Calculated properties

PBE gives BaFe$_2$ZrO$_6$ (R3) a volume of 12.8 Å³/atom.
MACE-MPA-0+D3(BJ) (machine-learned potential) predicts that layered perovskite cesium antimony bromide (under uniaxial strain of +1% in the [1$\bar{1}$00] direction) has a volume of 38.1 Å³/atom. Measurements on unstrained Cs3Sb2Br9 (P-3m1) find a volume of 37.80 Å³/atom (diffraction).
vdW-DF predicts that Sr$_2$CuO$_4$ (I4/mmm) has a volume of 14.1 Å³/atom.
GFN1-xTB (tight binding) predicts that ordered PbSe$_{0.5}$Te$_{0.5}$ (P4mm) has a volume of 28.9 Å³/atom.
PBE gives alpha-silicon nitride (P31c) ((0001) biaxial strain, ε = -2.4%) a volume of 10.3 Å³/atom. When unstrained Si3N4 (P31c) is measured, the volume is 10.49 Å³/atom (diffraction).
PBE gives TiTaC$_2$ (P6$_3$mc) a volume of 12.4 Å³/atom.
PBE predicts that Co$_{20}$In$_3$B$_6$ (Fm$\bar{3}$m) has a volume of 10.4 Å³/atom.
revPBE gives ordered Ga$_{0.25}$In$_{0.75}$N (P$\bar{4}$3m) a volume of 15.5 Å³/atom.
r2SCAN predicts that CaAgAs (P6$_3$/mmc) (under uniaxial strain of +2% in the [11$\bar{2}$0] direction) has a volume of 22.6 Å³/atom. As measured, unstrained CaAgAs (P-62m) has a volume of 21.32 Å³/atom (diffraction).
PET-MAD-S 1.6 (machine-learned potential) predicts that Hf$_2$Mo$_2$CN$_3$ (P$\bar{6}$m2) (under uniaxial strain of +3% in the [11$\bar{2}$0] direction) has a volume of 11.3 Å³/atom.
PET-MAD-S 1.6 (machine-learned potential) gives ScGeInTe4 (I-4m2) a volume of 29.9 Å³/atom.
PBE gives Hf2V2WMo (C2/m) a volume of 17.2 Å³/atom.
rigid-ion Morse (force field) gives Ba$_3$ZrTi$_2$O$_9$ (P4/mmm) a volume of 13.5 Å³/atom.
MEAM (force field) predicts that molybdenum ((001) biaxial strain, ε = +2.4%) has a volume of 16.1 Å³/atom. As measured, unstrained Mo (Im-3m) has a volume of 15.57 Å³/atom (diffraction).
MACE-MPA-0 (machine-learned potential) gives ordered SnS$_{1.25}$Se$_{0.75}$ (R3m) ((0001) biaxial strain, ε = +0.8%) a volume of 25.7 Å³/atom.
PBEsol predicts that SnGe3Se4 (Cmmm) has a volume of 23.5 Å³/atom.
r2SCAN predicts that MgCdZn$_4$O$_6$ (Cm) has a volume of 12.5 Å³/atom.
PET-OMat-S (machine-learned potential) gives Ge$_2$N$_2$O (Cmc2$_1$) ((010) biaxial strain, ε = -1%) a volume of 14.0 Å³/atom. In the lab, unstrained Ge2N2O (Cmc21) shows a volume of 13.68 Å³/atom (diffraction).
PBEsol gives Ti$_7$NiSi$_8$ (Pm) ((001) biaxial strain, ε = -1.5%) a volume of 14.0 Å³/atom.
PBEsol gives scheelite-type sodium perrhenate a volume of 13.9 Å³/atom.
rev-vdW-DF2 predicts that trigonal Ge$_2$Bi$_2$Te$_5$ ((0001) biaxial strain, ε = -0.5%) has a volume of 31.1 Å³/atom.
SevenNet-l3i5 (machine-learned potential) gives ordered Mg$_{0.5}$Cd$_{0.5}$S (P3m1) (at p = 8 GPa) a volume of 21.9 Å³/atom.
r2SCAN+rVV10 predicts that SnMoS$_2$Se$_2$ (P3m1) ((0001) biaxial strain, ε = +1.5%) has a volume of 22.0 Å³/atom.
LDA gives ordered InP$_{0.75}$Sb$_{0.25}$ (Amm2) (under uniaxial strain of -1.2% in the [010] direction) a volume of 26.9 Å³/atom.